Simulation summary

Al4AsSb3 (space group Cm) (ε_biax = -0.75% in the (010) plane) was studied in PBE0, where its computed band gap Eg equals 2.1 eV. Within GW (G₀W₀@PBE), CuAu-ordered Ga2AsP (space group P-4m2) (+3% biaxial strain in (001), no Poisson relaxation) is found to have a computed band gap Eg of 0.7 eV. In experiments on unstrained GaP0.5As0.5 (alloy, F-43m), the band gap is 2.05 eV. HfTi3Si4 (space group Pmmm) (+0.5% biaxial strain in the (001) plane) was studied in PBE, where its computed band gap Eg equals 0.0 eV. GeTiO4 (space group Cmmm) was studied in GW (G₀W₀@PBE), where its computed band gap Eg equals 2.9 eV. Within PBE+D3, magnesium phosphide (Mg3P2) (space group P-3m1) (ε_biax = -1% in the (0001) plane) is found to have a computed band gap Eg of 1.2 eV. Measurements on unstrained Mg3P2 (Ia-3) find a band gap of 1.6 eV (approximate value). Au3In2Sb (space group C2/m) was studied in PBEsol, where its computed band gap Eg equals 0.0 eV. Within HSE06, hafnium tin oxide (Hf3SnO8) (space group Amm2) is found to have a computed band gap Eg of 4.7 eV. Ga3AlAs4 (space group P3m1) (+0.5% biaxial strain in the (0001) plane) was studied in PBEsol, where its computed band gap Eg equals 0.6 eV. Experiment gives Ga0.75Al0.25As (alloy, F-43m) a band gap of 1.81 eV (film, 300 K, direct, reflectivity). 6H-Ba4Ta2O9 (space group P6_3/m) (ε_biax = -1.2% in the (0001) plane) was studied in HSEsol, where its computed band gap Eg equals 5.6 eV. B6N5P (space group R3) (ε_biax = -1.2% in the (0001) plane) was studied in GW (G₀W₀@PBEsol), where its computed band gap Eg equals 4.7 eV. yttrium scandium nitride (YScN2) (space group C2/m) (R-3m-ordered) was studied in LDA, where its computed band gap Eg equals 0.0 eV. GaB2PAs2 (space group P3m1) was studied in GW (G₀W₀@PBE), where its computed band gap Eg equals 1.3 eV. Si-I was studied in GW (G₀W₀@PBE), where its computed band gap Eg equals 1.1 eV. Experimentally, it has a band gap of 1.12 eV (diamond cubic, 300 K, absorptance spectroscopy with Tauc analysis). Within GFN1-xTB (tight binding), spinel LiTi2O4 (space group Fd-3m) (ε_biax = +0.75% in the (001) plane) is found to have a computed band gap Eg of 0.0 eV. Within PBE, mercury cadmium telluride (HgCdTe2) (space group P6_3mc) is found to have a computed band gap Eg of 0.0 eV. AgBiPCl (space group Pmn2_1) (under uniaxial strain of +1.5% in the [100] direction) was studied in PBE0, where its computed band gap Eg equals 1.6 eV.